First-principles data

crystal  symmetry  system  functional  remark  net magnetic moment μ [μB per atom]  expt.
CaAgCoAs2  I-4m2  -1.5% biaxial strain in the (001) plane  AM05  -  0.00  -
Fe4Ni  Fmmm, No. 69  +1% isotropic strain within the (001) plane  DFT (PBEsol)  -  1.93  unstrained Fe0.8Ni0.2 (alloy): saturation moment per atom = 2.22 μB
manganese titanate  R3c, No. 161  +3% equibiaxial strain in (0001), other strain components zero  mBJ  -  0.00  -
B2CoFe  Amm2, No. 38  -  DFT (PBEsol)  -  0.17  -
nickel(II) telluride  P6_3/mmc, No. 194  at the lattice parameters of CrTe  vdW-DF-C09  -  0.00  -
Cd3MnSe4  Pmm2, No. 25  -  DFT (r2SCAN)  -  0.00  -
CuRh  P-6m2, No. 187  +2% equibiaxial strain in (0001), other strain components zero  revPBE  -  0.18  -
Sr2ZrRuO6  I4/m  -4.5% biaxial strain in the (001) plane  r2SCAN+rVV10  -  0.20  -
Co3Ni4Sn4  P3m1  -  DFT (r2SCAN)  -  0.39  -
CrNbS4  Cmmm, No. 65  +2% axial strain in the [001] direction  DFT-LDA  -  0.38  -
MnFeP2S6  -  sheet  optB86b-vdW  -  0.78  -
potassium cobalt fluoride  P4/mmm, No. 123  -1% axial strain in the [100] direction  DFT (PBEsol)  -  0.00  -
CoFeNiPt  Pmmm, No. 47  -1% isotropic strain within the (001) plane  DFT (PBEsol)  -  1.40  unstrained Fe0.25Co0.25Ni0.25Pt0.25 (alloy, Fm-3m): saturation moment per atom = 1.464 μB (magnetization isotherm at 50 K)
FePt2Re  Pmmm, No. 47  at the lattice parameters of MnFePt2  DFT (PBE)  -  0.00  -
O6PbRu2Sn  P4/mmm, No. 123  -  DFT-LDA  doubtful  0.00  -
TiCo  Pm-3m  at 4 GPa  DFT (r2SCAN)  doubtful  0.45  -
Co3NiSb12  R-3, No. 148  -  DFT (PBE)  -  0.00  -
AsMn3O7  R3m, No. 160  -  PBE+U  -  1.09  -
HfO8TiV2  Cmm2, No. 35  +2.4% axial strain in the [100] direction  DFT (PBE)  -  0.17  -
SRO  I4/mcm, No. 140  -0.75% isotropic strain within the (001) plane  DFT (PBEsol)  -  0.32  unstrained SrRuO3 (orthorhombic distorted perovskite (GdFeO3 type), Pnma): saturation moment per atom = 0.28 μB (high-field magnetization)
Fe3NNi  Pm-3m, No. 221  -  revTPSS  -  1.62  saturation moment per atom = 1.43 μB (powder)
MgNiO6Ti2  R3, No. 146  +2% equibiaxial strain in (0001), other strain components zero  PBEsol+U  -  0.20  -
NbO6Pb2Ru  P4/mcc, No. 124  -  DFT-LDA  -  0.06  -
Cr3N7Zr4  C2/m, No. 12  -3% axial strain in the [100] direction  DFT (PBEsol)  -  0.49  -